NbMoS2Se2 [#187] by GFN1-xTB (tight binding) (remark: doubtful: it relaxed to a cell whose proportions differ from the given one's by over 8%) => N(E) within ~0.4 eV of E_F 0.636 states/eV per atom
ScBi2SbSe6 [#8], nanosheet, thickness 1 layer by HSE06+D3 => effective mass of electrons 0.21 m_e
Cu3SbSe4 [#25] by DFT-r2SCAN => V/N 22.9 A^3/atom [measured: Cu3SbSe4 (I-42m): volume = 22.59 Å³/atom (diffraction)]
Sn5Ge11 [#1], neutral missing Ge atom (v_{Ge}) (site 11 of 11), calculated in a cell of 48 atoms by BEEF-vdW (remark: doubtful) => N(E) within ~0.4 eV of E_F 0.182 states/eV per atom
Ba3Ag2 [R-3], Cs substituting for Ba (14-fold site), 1 in 18 by DFT-HSE06 => N(E) within ~0.4 eV of E_F 0.838 states/eV per atom
AgMnSe2 [P-3m1], (10-10) surface, 6.5 Å film by optB88-vdW => magnetic moment 1.00 μ_B/atom
Y4NbN5(100) [#79], 11.2 Å thick film by DFT-r2SCAN => mean nearest-neighbour (NN) spacing 2.210 Å, film thickness measured between the outermost atomic centers 10.57 Å, closest atom–atom distance 1.907 Å
NiAu2In(100) [#139], 8.1 Å thick film by DFT (LDA) (remark: doubtful: it includes the strain energy of another functional's geometry) => surface energy σ 1.64 J m⁻²
MgMnRhPt, film with its surfaces parallel to the (110) planes, ~9 Å thick, outermost Mg replaced by Cd by DFT-PBEsol => N(E) within ~0.2 eV of E_F 0.738 states/eV per atom, near-E_F spin polarization 38.51 %, largest on-site spin moment 3.799 μ_B
InCoTiS3 [P21/m], Zr substituting for Ti, 1 in 6 by PBEsol+DMFT => maximum dynamically screened moment of a d shell in the paramagnetic state 0.787 μ_B, highest instantaneous on-site magnetic moment of the d electrons 1.570 μ_B
InGa2P2Sb [#8] by MACE-MPA-0 (machine-learned potential) => formation enthalpy -0.23 eV per atom
Pt2B, (010) film, about 8 Å thick by TM => vacuum work function 5.02 eV
VHfTaC3 [I4mm] by HSE03 => N(E) within ~0.2 eV of E_F 0.412 states/eV per atom
HfNb2VN4(11-20) [#156], 5.9 Å thick film by DFT-r2SCAN (remark: doubtful: differences from other cells or methods may come from unequal k-meshes, smearings or other settings) => largest on-site spin moment 1.048 μ_B
Mg3Ni4P4 [#12], neutral Ni-on-Mg antisite (Ni_{Mg}) (6-fold site), 33-atom supercell, elemental reference states by DFT-r2SCAN => energy of formation 1.17 eV
Ga2AlN3 [#115], neutral missing N atom (v_{N}) (site 1 of 3), calculated in a cell of 48 atoms by r2SCAN0 (remark: doubtful) => calculated largest gap near E_F 2.182 eV, net μ_spin per cell 1 μ_B [measured: Ga2AlN3 (alloy, P63mc): band gap = 4.09 eV (film, photoluminescence peak)]